PBEsol run on Ca, film with its surfaces parallel to the (110) planes, ~10 Å thick, outermost Ca replaced by Ba finished: mean nearest-neighbor separation = 3.798 Å, z_max − z_min of the atomic positions = 8.317 Å, distance from a substituent to the closest unsubstituted atom of the slab = 4.041 Å
CHGNet 0.3.0 (machine-learned potential) run on orthorhombic MnCoSi [Pnma] finished: V/N = 12 A^3/atom; vs observed: volume 12.27 Å³/atom (diffraction)
LAK run on TiTaAl6 [P4/mmm], neutral nitrogen interstitial, periodic cell with 32 atoms finished: density of electronic states g(E) within roughly 0.4 eV on either side of the Fermi level = 0.262 states/eV per atom
MACE-MPA-0 (machine-learned potential) run on Hf3ZrO8 [P1], neutral O vacancy (site 7 of 8), 24-atom cell, from the pure elements finished: E_f = 6.2 eV
rev-vdW-DF2 run on HfMo [Cmmm], (010) facet, 12.3 Å thick film finished: density of electronic states g(E) within roughly 0.2 eV on either side of the Fermi level = 1.005 states/eV per atom
optB88-vdW run on HfTaS2Se2 [Pm], two-dimensional (2D) nanosheet, layer number N = 1 finished: calculated bandgap energy = 0.0 eV
PBE run on HfZrO4 [P-4m2], neutral missing zirconium atom, periodic cell with 24 atoms finished: calculated widest gap in the density of states around E_F = 3.273 eV, calculated occupied-unoccupied gap = 0.139 eV
revPBE+D3(BJ) run on AsPTe3, neutral missing phosphorus atom in a sheet, periodic cell with 30 atoms finished: work function Φ = 4.7 eV
PBEsol run on Zr2PdZn [P4/mmm] (remark: without LO-TO splitting) finished: highest phonon wavenumber at q = 0 (without LO–TO splitting) = 206 cm-1
PET-MAD-S 1.6 (machine-learned potential) run on CdZnSe2 [P3m1], (11-20) facet, 8.2 Å thick film finished: E_surf = 0.3 J m⁻²
PBEsol run on ZrSiN2F2, (010) film, about 7 Å thick (on the ordered crystal's own axes), with H for the outermost F finished: ionization potential (IP) = 5.6 eV
HSE06@PBE run on zinc-blende AlP [F-43m], aluminum-site indium, substituted fraction x = 1/16 finished: calculated widest gap in the density of states around E_F = 2.298 eV, calculated occupied-unoccupied gap = 2.298 eV; vs observed: undoped AlP (F-43m): band gap 2.45 eV (300 K, indirect absorption edge)
PBEsol run on Cs2KRbS6 [Cm] finished: calculated bandgap energy = 1.4 eV
RPBE run on 4H-Ag [P63/mmc], (0001) facet, 4.7 Å thick film (remark: doubtful: it includes the strain energy of another functional's geometry) finished: E_surf = 0.5 J m⁻²; vs observed: Ag (Fm-3m): mean surface energy 1.1 J/m²
PBE run on Al6As4BiSb [C222] finished: average electron effective mass = 0.08 m_0
r2SCAN run on TaSbO5 [Amm2], antimony-site tungsten, substituted fraction x = 1/4 (remark: doubtful: it includes the strain energy of another functional's geometry) finished: substitution energy E_sub = -2.3 eV